[r2SCAN+U] Ni3PtO6 in P21/c: magnetization M = 0.4 μB/atom
[r2SCAN+U] monoclinic TaTiO4 in Pc: magnetization M = 0.2 μB/atom
[r2SCAN+U] trigonal PuCoCdO6 in P-31c: magnetization M = 0.0 μB/atom
[DFT-r2SCAN] trigonal MnLiNaSe2 in P3m1: magnetization M = 0.0 μB/atom
[r2SCAN+rVV10] rhombohedral Sc3MnRb3S8 in R-3m: magnetization M = 0.0 μB/atom
[DFT-r2SCAN] tetragonal AuPdFe2 in P4/mmm: magnetization M = 1.7 μB/atom
[DFT-r2SCAN] tetragonal Au6PdCr in P4/mmm: magnetization M = 0.0 μB/atom
[DFT-r2SCAN] rhombohedral Sn3CoAg2Se8 in R-3m: magnetization M = 0.1 μB/atom
[r2SCAN+U] Li3MnNbO6 in C2: magnetization M = 0.3 μB/atom
[r2SCAN+U] monoclinic CoAc2CeO6 in P21/c: magnetization M = 0.0 μB/atom
[r2SCAN+U] tetragonal WTaCoO6 in P42nm: magnetization M = 0.0 μB/atom
[DFT-r2SCAN] TaMnRh2 in I4/mmm: magnetization M = 0.0 μB/atom
[r2SCAN+rVV10] orthorhombic PuPb2RbCl8 in Pmmm: magnetization M = 0.4 μB/atom
[DFT-r2SCAN] monoclinic AgGdSeS in P21: magnetization M = 0.0 μB/atom
[DFT-r2SCAN] rhombohedral Mn4LaS8 in R-3m: magnetization M = 0.4 μB/atom
[DFT-r2SCAN] Pt2NiAl in Cmmm: magnetization M = 0.2 μB/atom
[DFT-r2SCAN] monoclinic HgNa4F7 in Cm: magnetization M = 0.1 μB/atom
[DFT-r2SCAN] tetragonal Pd9Mn2Mo in P4/mmm: magnetization M = 0.0 μB/atom
[DFT-r2SCAN] monoclinic Ni2Fe in Cm: magnetization M = 1.4 μB/atom; vs experimental value: Ni2Fe (alloy, Fm-3m): saturation moment per atom 1.444 μB (2 K, SQUID)
[DFT-r2SCAN] monoclinic Ca3Sr8Ba3 in C2/m: magnetization M = 0.2 μB/atom
[DFT-r2SCAN] monoclinic TcGdLi4O6 in C2: magnetization M = 0.0 μB/atom
[r2SCAN+U] monoclinic UHg3Te2Br6 in C2/m: magnetization M = 0.2 μB/atom
[DFT-r2SCAN] tetragonal V5Si2As in I4/mcm: magnetization M = 0.0 μB/atom
[DFT-r2SCAN] tetragonal Fe5MoHf2B2 in P4/mbm: magnetization M = 0.0 μB/atom
[r2SCAN+U] monoclinic PbFeSe2O8 in C2/m: magnetization M = 0.0 μB/atom
[r2SCAN+U] monoclinic MoGaO3 in C2/c: magnetization M = 0.0 μB/atom
[DFT-r2SCAN] tetragonal Ta2CuO6 in P42/mnm: magnetization M = 0.1 μB/atom
[DFT-r2SCAN] orthorhombic AuPd5V2 in Pbam: magnetization M = 0.0 μB/atom
[r2SCAN+rVV10] orthorhombic Bi2Ba5Sb in Pbam: magnetization M = 0.1 μB/atom
[DFT-r2SCAN] orthorhombic AuV12Ge3 in Pmmm: magnetization M = 0.0 μB/atom
[DFT-r2SCAN] orthorhombic CoUGe in Pnma: magnetization M = 0.4 μB/atom; vs experimental value: saturation moment per atom 0.016 μB (orthorhombic TiNiSi type, single crystal, 0 K, magnetization versus temperature)
[r2SCAN+rVV10] trigonal Pa2PI2 in P-3m1: magnetization M = 0.2 μB/atom